{"compound": "HfTc₄Ga intermetallic", "space_group": "No. 65", "method": "r²SCAN", "mean atomic volume [Å³/atom]": 15.1}
{"compound": "Sr3P4", "space_group": "Fdd2", "method": "r²SCAN", "mean atomic volume [Å³/atom]": 26.1, "expt.": "volume 25.90 Å³/atom (diffraction)"}
{"compound": "Li₅Pd₂ intermetallic", "space_group": "No. 127", "method": "r2SCAN+rVV10", "mean atomic volume [Å³/atom]": 15.3}
{"compound": "lithium lanthanum titanium oxide LiLaTi₂O₆", "space_group": "No. 146", "method": "r2SCAN+rVV10", "mean atomic volume [Å³/atom]": 11.3}
{"compound": "titanium platinum beryllium silicide Ti₃PtBe₃Si₂", "space_group": "No. 189", "method": "r²SCAN", "mean atomic volume [Å³/atom]": 12.9}
{"compound": "Lu2IrPt", "space_group": "P4/mmm", "method": "r²SCAN", "mean atomic volume [Å³/atom]": 19.1}
{"compound": "scandium zirconium sulfide Sc₂Zr₃S₇", "space_group": "No. 2", "method": "r²SCAN", "mean atomic volume [Å³/atom]": 20.1}
{"compound": "LiIr2Ga", "space_group": "Fm-3m", "method": "PBEsol", "mean atomic volume [Å³/atom]": 12.8}
{"compound": "tetragonal WO₃", "space_group": "No. 130", "method": "r²SCAN", "mean atomic volume [Å³/atom]": 13.5, "expt.": "volume 13.74 Å³/atom (diffraction)"}
{"compound": "anti-bixbyite Mg₃P₂", "method": "r²SCAN", "mean atomic volume [Å³/atom]": 21.6, "expt.": "volume 21.65 Å³/atom (diffraction)"}
{"compound": "Li2HgO2", "space_group": "I4/mmm", "method": "r²SCAN", "mean atomic volume [Å³/atom]": 11.6}
{"compound": "(NF₄)(HF₂)", "space_group": "No. 119", "method": "r2SCAN+D4", "mean atomic volume [Å³/atom]": 12.6}
{"compound": "TlSbTe2", "space_group": "R-3m", "method": "r2SCAN+rVV10", "mean atomic volume [Å³/atom]": 33.3, "expt.": "volume 32.93 Å³/atom (diffraction)"}
{"compound": "LiMg2Ga3", "space_group": "P63/mmc", "method": "r²SCAN", "mean atomic volume [Å³/atom]": 17.7}
{"compound": "PdAuAl₄ intermetallic", "space_group": "No. 166", "method": "r²SCAN", "mean atomic volume [Å³/atom]": 17.6}
{"compound": "LuCuTe2", "space_group": "P3m1", "method": "r2SCAN+rVV10", "mean atomic volume [Å³/atom]": 26.9}